DFT results

formula, symmetry, system, functional, computed band gap [eV], experimental value
CrMo3O12, Pm, +1% uniaxial strain along [010], HSE06, 2.21, -
ordered In₀.₅Al₀.₅P, "P-4m2, #115", uniaxially strained by +1% along [110], HSE06, 2.30, "In0.5Al0.5P (alloy, F-43m): smallest direct gap = 2.69 eV (film, 5 K)"
Sn3Ge5, Pm, +4.5% shear strain between [100] and [010], PBEsol0, 1.07, -
Ge5SiN8, F-43m, -1% biaxial strain in the (001) plane, HSE06@PBE, 3.10, -
β-Fe₂PO₅, -, 10 GPa, PBEsol, 0.00, -
LiCd₂Ge, "F-43m, #216", in the Mg₂LiGe lattice, PBEsol, 0.00, -
CdAl2SnO6, P-3m1, "+1.5% biaxial strain in the (0001) plane, other dimensions held", PBE0, 1.02, -
MgLa2O4, I4/mmm, +2.25% shear strain between [110] and [001], LDA, 2.29, -
Ba2HfZrO6, Fm-3m, -, LDA, 3.25, -
SnTiMg₄O₈, "P2/m, #10", -, r2SCAN, 3.25, -
FeCr₅Se₃Te₃, "P3m1, #156", -, PBEsol, 0.00, -
Au₂CaSi₂, "I4/mmm, #139", 6 GPa, LDA, 0.00, -
SnO2, P3221, -, HSE06, 3.45, "SnO2 (rutile, P42/mnm): band gap = 3.7 eV"
InGaMgO₄, "Imma, #74", -, HSE06@PBE, 3.78, -
Ca2TiSnO6, R3m, -, PBEsol, 3.05, -
WTe2, -, sheet, HSEsol, 0.00, -
W₂NbSi₆, "Fmmm, #69", uniaxially strained by -2% along [001], PBE, 0.00, -
HfZrSi2O8, Amm2, -, rev-vdW-DF2, 2.78, -
ScBaBO₃F₂, "P-62c, #190", -, r2SCAN, 5.61, -
Al₂BiLuO₆, "P4/mmm, #123", -, HSE06@PBE, 4.00, -
Al₃Y₂BN₆, "P3m1, #156", in the Sc₂Al₃BN₆ lattice, PBEsol, 1.62, -
ordered Ga₀.₅Al₀.₅Sb, "R3m, #160", -, HSE06@PBE, 0.84, -
Zn₂MgO₃, "P3m1, #156", 16 GPa, PBE, 1.42, "Zn2MgO3 (alloy, P63mc): band gap = 3.99 eV (film, optical transmission)"
NbHfO4, Cmmm, at 8 GPa, PBEsol, 0.00, -